Calculated properties

formula	space group	case	functional	calculated band gap [eV]	measured
BaCaHf2O6	I-42m	-	HSE06	5.77	-
GaAlSbBi	-	(112̄0)-oriented film, about 9 Å thick (on the ordered crystal's own axes), with As for the outermost Bi	r2SCAN	0.89	-
stishovite (SiO₂)	-	(001) slab, 5.4 Å film	HSE06@PBE	6.26	bulk SiO2 (P42/mnm): optical gap 8.75 eV (single crystal, 290 K, optical absorption threshold)
CuPt-ordered In₀.₅Ga₀.₅Sb(112̄0) slab	R3m	6.6 Å film	PBEsol	0.00	bulk In0.5Ga0.5Sb (alloy, F-43m): band gap 0.43 eV